[PET-OMat-S (machine-learned potential)] TiV3Sn2Ge2 (P3m1, no. 156): elastic constant C44 = 107.7 GPa, Poisson's ratio (Hill average) = 0.317, longitudinal speed of sound in a polycrystal = 5.003 km/s, transverse speed of sound in a polycrystal = 2.588 km/s, elastic Debye temperature = 328.8 K
[r2SCAN+SOC] MnCu3Zn4 (P4/mmm, no. 123): density of states within about 0.2 eV of the Fermi level = 0.367 states/eV per atom, largest spin moment on one atom = 3.391 μB, largest orbital moment on one atom, in size = 0.005 μB
[r2SCAN] Sr2CuInO3S (P4/nmm, no. 129): volume = 16.3 Å³ per atom
[PBEsol] Cd4Ag4Bi3Sb (I4mm, no. 107): density of states within about 0.4 eV of the Fermi level = 0.337 states/eV per atom, shear modulus (Hill average) = 9.38 GPa, Young's modulus (Hill average) = 26.85 GPa, elastic constant C11 = 69.80 GPa, elastic constant C12 = 56.17 GPa, elastic constant C13 = 61.03 GPa
[PBEsol] TaAg (Cmme): bulk modulus = 159 GPa
[PBEsol+DMFT] Cr2RhCu (P4/mmm, no. 123): largest lasting moment of a d shell in the paramagnet = 1.076 μB, largest instantaneous moment of a d shell = 2.361 μB, mass enhancement of the quasiparticles = 1.911
[PBEsol] ordered InP0.2Sb0.8 (Cmmm, no. 65): density of states within about 0.2 eV of the Fermi level = 0.477 states/eV per atom
[r2SCAN] K2PdHg2Cl8 (C2/m, no. 12), biaxially strained by -1.5% in the (100) plane: hole mass (harmonic mean over directions) = 3.892 m_e, energy relative to the unstrained cell = 1.583 meV/atom, mean in-plane stress, positive in tension = -0.477 GPa
[r2SCAN] MgSb4O8 (P-1, no. 2), fixed MgBi4O8 cell: calculated smallest direct gap = 2.076 eV
[AK13] C6H9N3S2 (P21, no. 4) (remark: doubtful): hole mass (harmonic mean over directions) = 5.696 m_e
[r2SCAN] CdTiO3 (P-1), on the lattice of CuTiO3: hole mass (harmonic mean over directions) = 1.589 m_e
[rev-vdW-DF2] P8S9 (R-3m, no. 166): energy of formation = -0.05 eV per atom
[HSE06] WNi5Al4 (P4/mmm, no. 123), biaxially strained by +1.5% in the (001) plane: calculated band gap = 0.00 eV
[optB88-vdW] MgHf4Co5 (P4/mmm, no. 123) (remark: doubtful: it includes the strain energy of another functional's geometry): energy of formation = -0.37 eV per atom
[PET-OMAD-S (machine-learned potential)] La2RhPt3Si4 (P-4m2, no. 115): shear modulus (Hill average) = 50.79 GPa, Young's modulus (Hill average) = 136.4 GPa, elastic constant C11 = 203.8 GPa, elastic constant C12 = 108.5 GPa, elastic constant C13 = 117.4 GPa, elastic constant C33 = 212.2 GPa
[r2SCAN] wurtz-kesterite Ag2FeSiS4, up-up-down-down antiferromagnetic order: largest spin moment on one atom = 3.308 μB, energy relative to the parallel start = -7.934 meV per Fe atom
[r2SCAN] NbCo2Ir (Fm-3m), on the lattice of NbCo2Al: density of states within about 0.2 eV of the Fermi level = 1.123 states/eV per atom, mean Fermi velocity = 3.129 10⁵ m/s, spin polarisation near the Fermi level = -11.59 %, largest spin moment on one atom = 1.859 μB
[PBEsol+DMFT] Sc4Co2NiZn (R-3m, no. 166), uniaxial strain ε = +1.5% along [1-100]: calculated band gap = 0.00 eV
[AM05] CsGeBiCl6 (P312) (remark: doubtful: it includes the strain energy of another functional's geometry): energy of formation = -1.17 eV per atom
[PBEsol] VCo3 (Pm-3m), +1.6% biaxial strain in the (001) plane: volume = 10.6 Å³ per atom [expt.: unstrained VCo3 (P6/mmm): volume = 11.21 Å³/atom (diffraction)]
[LAK] Ca2AuCu4As3 (P-4m2, no. 115) (remark: doubtful: it includes the strain energy of another functional's geometry): energy of formation = -0.46 eV per atom
[PBEsol] CsNpAgS3 (Cmcm, no. 63), +3.6% biaxial (001) strain at constant perpendicular cell length: calculated band gap = 0.00 eV
[rev-vdW-DF2] C7H5Sb (Pc, no. 7) (remark: doubtful: it includes the strain energy of another functional's geometry): energy of formation = 0.36 eV per atom
[r2SCAN] MnAl6 (Cmcm, no. 63), under +1.2% shear between [001] and [100]: density of states within about 0.4 eV of the Fermi level = 0.313 states/eV per atom, energy relative to the unstrained cell = 0.435 meV/atom, shear stress = 0.775 GPa
[HSE06] BaAg2SiS3Se (Cm, no. 8): calculated band gap = 1.84 eV
[HSE06] Au3CoIn2 (P3m1, no. 156): calculated band gap = 0.00 eV
[LDA] Ag2AuIn4 (C2/m, no. 12): volume = 21.8 Å³ per atom
[PBEsol+DMFT] Cr3NbHf2N6 (P3m1, no. 156), external pressure of 5 GPa: largest lasting moment of a d shell in the paramagnet = 2.405 μB, largest instantaneous moment of a d shell = 2.750 μB
[SevenNet-0 (machine-learned potential)] Ni2PdIn4 (R-3m, no. 166): lowest optical phonon at the zone centre (negative if imaginary) = 64.00 cm⁻¹
[HSE06@PBE] Ga2AlAs3 (Cm, no. 8): calculated smallest direct gap = 1.520 eV
[r2SCAN] Mg3SnSeTe3 (R3m, no. 160): lattice constant a = 4.214 Å, lattice constant c = 41.45 Å, density = 5.107 g/cm³, mean distance to the nearest neighbour = 2.932 Å
[PET-OMat-S (machine-learned potential)] Sr2Cr2O5 (Pmmm, no. 47): lowest optical phonon at the zone centre (negative if imaginary) = -85.44 cm⁻¹